In experiments on unstrained CuScO2 (phase not stated), the optical gap is 3.3 eV. With HSE06, we obtain for 2H-CuScO2 (space group P63/mmc, #194) (applied [11-20]–[1-100] shear of +4.5%) a calculated band gap of 3.61 eV.
Calculations on tetragonal MnNaKH6 (space group P4/nmm, #129) with DSH yield a calculated band gap of 4.78 eV.
With PBE0, we obtain for hexagonal MgCaGe (space group P-62m, #189) (+2.4% uniaxial strain parallel to [0001]) (remark: doubtful: the run may have ended in a false, metastable or unconverged electronic or spin state) a calculated band gap of 0.51 eV.
Calculations on hexagonal Ga4Pt6CaSr (space group P6/mmm, #191) with HSE06 yield a calculated band gap of 0.00 eV.
Calculations on RbTe (space group P-62m) (at 1 GPa) with LC-ωPBE yield a calculated band gap of 5.98 eV.
With PBEsol, we obtain for orthorhombic Sn3GeO8 (space group C222, #21) a calculated band gap of 1.37 eV.
In the lab, Ag (Fm-3m) at ambient pressure shows a band gap of 0 eV (a metal, no gap). With SCC-DFTB (tight binding), we obtain for cubic elemental silver (Ag) (space group Im-3m, #229) (at p = 2.5 GPa) a calculated band gap of 0.00 eV.
With HSE06+D3(BJ), we obtain for hexagonal Bi2Ge3O9 (space group P63/m, #176) (-3.6% biaxial strain parallel to (11-20)) a calculated band gap of 4.44 eV.
Calculations on tetragonal NiBa2F6 (space group I4/mmm, #139) with PBEsol yield a calculated band gap of 0.36 eV.
Measurements on SrB6 (Pm-3m) find a band gap of 1.0 eV (cubic hexaboride (CaB6 type), 20 K, ARPES). Calculations on cubic strontium hexaboride (SrB6) (space group Pm-3m, #221) with AM05 yield a calculated band gap of 0.00 eV.
With HSE06, we obtain for orthorhombic MnScSi (space group Pnma, #62) (using the ScMnGe cell parameters) a calculated band gap of 0.00 eV.
In the lab, Te0.4Se0.6 (alloy, P3121) shows a band gap of 1.25 eV (film, transmittance and reflectance). With HSE06+D3(BJ), we obtain for Se3Te2 (space group Cc) (+3.6% biaxial strain in the (001) plane) a calculated band gap of 1.59 eV.